Calculated properties

Crystal  Symmetry  System  Method  Result  experiment
BaCu2As2  I4/mmm  -  PBE  DOS near EF (about ±0.2 eV) 0.463 states/eV per atom  -
face-centered cubic iridium  -  biaxially strained by +1.5% in the (001) plane  PBE  DOS near EF (about ±0.2 eV) 0.924 states/eV per atom; mean carrier speed at the Fermi energy 7.837 10⁵ m/s; polarization-averaged intraband plasma energy 10.55 eV; intraband plasma energy for polarisation parallel to the basal plane 10.61 eV; c-axis unscreened plasma energy 10.44 eV; orientationally averaged ρλ figure of merit 3.709 10⁻¹⁶ Ω m²  Ir (Fm-3m): product of resistivity and mean free path = 3.8 10⁻¹⁶ Ω m² (film, 295 K, by Fuchs' model, Fuchs-Sondheimer fit of resistivity against thickness)